Calculated properties

Sc2O3 (space group R3m), -0.5% [1-100] uniaxial strain | PET-OMat-S+D3(BJ) (machine-learned potential) | volume per atom: 12 Å³ per atom [experimental value: unstrained Sc2O3 (Ia-3): volume 11.92 Å³/atom (diffraction)]
wurtzite BAs, biaxial ε_∥ = -2%, (0001) plane | CHGNet 0.3.0 (machine-learned potential) | strain-induced change in total energy: 8.272 meV/atom | average in-plane stress (tensile positive): -4.509 GPa
AlGa2InSb4 (space group Pmm2), under 6 GPa | PBEsol | volume per atom: 27 Å³ per atom
GeSi3C3Sn (space group Pmm2) | TPSS | density of states within about 0.2 eV of the Fermi energy: 0.154 states/eV per atom